With GGA-PBE, we obtain for cubic zirconium orthosilicate (ZrSiO4) (F-43m, no. 216) a bulk modulus of 102 GPa. In the lab, ZrSiO4 (I41/amd) shows a bulk modulus of 229.3 GPa (single crystal, 295 K, Voigt-Reuss-Hill average of measured adiabatic elastic constants).
Calculations on tetragonal Ga1 Hg1 In1 Te4 (I-4, no. 82) with PET-OMAD-S (machine-learned potential) yield a bulk modulus of 26 GPa.
With SevenNet-l3i5 (machine-learned potential), we obtain for rhombohedral ordered Mg0.5Zn0.5O (R-3m, no. 166) a bulk modulus of 161 GPa.
With GGA-PBEsol, we obtain for cubic ordered Cs0.5Li0.5TaO3 (Fm-3m, no. 225) a bulk modulus of 201 GPa.
Calculations on cubic perovskite SrNbO3 (Pm-3m, no. 221) with PET-OMat-S (machine-learned potential) yield a bulk modulus of 168 GPa.
Calculations on cubic Lu2 S4 Zn1 (Fd-3m, no. 227) with PET-OMat-S+D3(BJ) (machine-learned potential) yield a bulk modulus of 75 GPa.
Calculations on zinc-blende cadmium(II) selenide with PBE+U yield a bulk modulus of 45 GPa. In the lab, CdSe (P63mc) shows a bulk modulus of 53 GPa.
With PET-MAD-S 1.6 (machine-learned potential), we obtain for Ti2SnMoS8 (C2/m) a bulk modulus of 37 GPa.
Calculations on cubic K1 Nb1 O6 Sr1 W1 (F-43m, no. 216) with PET-OMat-S (machine-learned potential) yield a bulk modulus of 168 GPa.
Calculations on Ag3Cu4Al3 (P3m1) with PET-MAD-S 1.6 (machine-learned potential) yield a bulk modulus of 107 GPa.
With GGA-PBE, we obtain for tetragonal Al1 As2 Bi1 Ga2 (I-4m2, no. 119) (on the lattice of Ga2AlAs2Sb) a bulk modulus of 61 GPa.
With PET-OMAD-S (machine-learned potential), we obtain for orthorhombic ordered CdS0.125Se0.125Te0.75 (Pmm2, no. 25) a bulk modulus of 43 GPa.